DFT results

| Formula | Symmetry | System | Functional | Remark | Result | measured |
|---|---|---|---|---|---|---|
| ZnBeTe2 | P-4m2 | - | r2SCAN+rVV10 | - | density 5.43 g/cm³; energy above competing phases 18 meV/atom; cohesive energy 3.12 eV/atom | - |
| Ca4Zr3V8TcO32 | Fmm2 | - | HSE | - | calculated band gap 2.9 eV | - |
| (10-10) Al3Ta5C surface | P6_3/mcm | - | r²SCAN | - | surface energy 2.4 J/m² | - |
| (130) ZrCuCsSe3 surface | Cmcm | - | r²SCAN | - | surface energy 0.3 J/m² | - |
| K2TeSe3 | P2_1/c | - | r2SCAN+rVV10 | - | formation energy -0.8 eV per atom | - |
| α-P4S4 | C2/c | - | HSE | - | calculated band gap 2.9 eV | - |
| Zr3ZnO | Cmcm | - | DFT-LDA | - | volume 16 Å³ per atom | - |
| HfGe2O6 | C2/c | - | HSE | - | least vertical distance from the electrons' band to the next, near its edge, in HSE06, up to 5 eV 1.59 eV | - |
| CrLiSi2O6 | C2/c | - | HSE | - | volume 10 Å³ per atom | volume 10.15 Å³/atom (335 K, diffraction) |
| (101) NiMgGe surface | Pnma | - | r²SCAN | - | adsorption energy of H2O by r2SCAN -0.87 eV; adsorption energy of NH3 by r2SCAN -1.01 eV; adsorption energy of H2O less that of NH3 by r2SCAN 0.143 eV | - |
| GaMg2AgTe4 | I-42m | - | r2SCAN+rVV10 | - | density 4.81 g/cm³; energy above competing phases 15 meV/atom; cohesive energy 3.13 eV/atom | - |
| Ga8CuSc2 | P4/mmm | B interstitial | r²SCAN | - | binding energy of one added B atom -1.77 eV; volume that one added B atom takes up 17.0 Å³; change of the cell's net moment with one B atom added 0.00 μB | - |
| Ho2Se3 | Fddd | - | r2SCAN+rVV10 | - | shear modulus 31 GPa; Young's modulus 77 GPa | - |
| Cd4MnTeSe4 | I-4 | - | r2SCAN+rVV10 | - | formation energy -0.7 eV per atom | - |
| Ni2O5P | I4_1/amd | - | r2SCAN+U | - | volume 10 Å³ per atom | - |
| La5AsS4 | C2/m | - | r2SCAN+rVV10 | - | formation energy -2.4 eV per atom | - |
| In2Si2O7 | C2/m | - | HSE06 with spin-orbit coupling where it matters, at 300 K | - | density-of-states mass of the electrons in HSE06 0.38 mₑ | - |
| Rb2NaYCl6 | Fm-3m | (210) surface | r²SCAN | perhaps lowered by a distortion | surface energy 0.2 J/m² | - |
| CsBaI3 | Cmcm | (021) surface | r2SCAN+rVV10 | - | surface energy 0.2 J/m² | - |
| CrTmO4 | I4_1/amd | - | r²SCAN | 4f moments left out | magnetic moment 0.2 μB per atom | - |
| MoScO4 | Pbcn | - | r²SCAN | - | elongation of the equilibrium shape 1.194; flatness of the equilibrium shape 1.09; share of the equilibrium shape on its main form of face 49 %; mean surface energy of the equilibrium shape 1.02 J/m²; formation energy of a 5 nm particle -2.713 eV per atom; sphericity of the equilibrium shape 0.93 | - |
| (311) Pt surface | Fm-3m | - | r²SCAN | - | work function 5.6 eV | Pt (fcc, Fm-3m): work function 5.6 eV |
| Mg5SeS4 | I4/mmm | - | HSE | - | volume 18 Å³ per atom | - |
| beta-NbON | - | - | r²SCAN | - | volume 11 Å³ per atom | volume 10.65 Å³/atom (diffraction) |
| Nb3Sc2Si3 | P6_3/mcm | - | r²SCAN | - | density 5.54 g/cm³; cohesive energy 5.73 eV/atom; states at Fermi level 0.889 per eV per atom | - |
| (201) MnErSi surface | Pnma | - | r²SCAN | - | work function 3.6 eV | - |
| SrUO3 | Pnma | - | r²SCAN | - | density 7.72 g/cm³; energy above competing phases 24 meV/atom; cohesive energy 6.57 eV/atom | density 7.78 g/cm³ (perovskite, from unit-cell volume) |
| V2Te2O9 | Fdd2 | - | HSE | - | calculated least direct gap 3.59 eV; calculated band gap with spin-orbit coupling 3.59 eV | band gap 2.0 eV (single crystal, absorption edge) |
| Pd4Sr3P4 | Pmmm | - | r²SCAN | - | volume 20 Å³ per atom | - |
| AlGaNiO4 | Imma | - | r²SCAN | - | volume 10 Å³ per atom | - |
| ZnTe | P6_222 | - | r2SCAN+rVV10 | - | volume 25 Å³ per atom | ZnTe (F-43m): volume 28.22 Å³/atom (diffraction) |
| Sn2Sm2O7 | Fd-3m | start: r²SCAN | G0W0@r2SCAN | 4f levels left out | least direct gap by G0W0 from r2SCAN 5.07 eV; excess of the least direct gap over the band gap by G0W0 from r2SCAN 0.00 eV | - |